DFT results

SnSSe, sheet, -1.6% biaxial strain in its plane | PBE | effective mass of electrons 0.34 m_e
zircon-type LuPO4 (space group I41/amd) | PBEsol | cell parameter a 6.795 Å | unit-cell parameter c 5.952 Å | D_calc 6.524 g cm⁻³ | mean NN distance 1.665 Å [measured: a = 6.785, c = 5.947 Å (xenotime, single crystal, single-crystal X-ray diffraction), density 6.5 g/cm³ (single crystal, Ce-activated)]
Tl₄PbTe₃ (space group I4/mcm, No. 140), +1.5% biaxial strain in the (001) plane | r2SCAN | ε_zz (z normal to the (001) plane) -1.213 %
beta-trimagnesium diarsenide | PBEsol | Hill shear modulus 26.00 GPa | E_Hill 67.68 GPa | second-order elastic constant C11 101.7 GPa | second-order elastic constant C12 48.65 GPa | second-order elastic constant C13 29.82 GPa
Li7Sn2 (space group Cmmm), +0.5% uniaxial strain along [010] | r2SCAN | mean atomic volume 17.6 Å^3/atom [measured: unstrained Li7Sn2 (Cmmm): volume 17.84 Å³/atom (diffraction)]
InBN₂ (space group P3m1, No. 156) | GW (G0W0 from PBE) | calculated bandgap energy 0.89 eV
In₂AlAs₃ (space group P-3m1, No. 164) | vdW-DF-cx | lowest zone-center optical phonon frequency (negative if imaginary) 53.32 1/cm
HgCl₂ (corrosive sublimate) (space group Cmce, No. 64) | PBEsol | mean atomic volume 29.1 Å^3/atom [measured: HgCl2 (Pnma): volume 27.37 Å³/atom (diffraction)]
Al₂TaNbO₈ (space group Cm, No. 8), -1% biaxial strain in the (001) plane | PET-MAD-S 1.6+D3(BJ) (machine-learned potential) | E(ε) − E(0) 2.285 meV per atom | average in-plane stress (tensile positive) -3.121 GPa
InAl₅P₂As₄ (space group Pmm2, No. 25) | PBEsol | hole effective mass (harmonic mean over directions) 0.248 m_e
Rh (space group Fm-3m) | GFN1-xTB (tight binding) | mean atomic volume 14.2 Å^3/atom [measured: volume 13.75 Å³/atom (diffraction)]
AlN (aluminium nitride), +2% uniaxial strain along [11-20] | PBEsol | lowest zone-center optical phonon frequency (negative if imaginary) 235.2 1/cm | average electronic part of the relative permittivity 4.585 | long-wavelength index of refraction (isotropic average) 2.141 [measured: unstrained AlN (P63mc): electronic permittivity 4.6, refractive index 2.15 (at 413.3 nm)]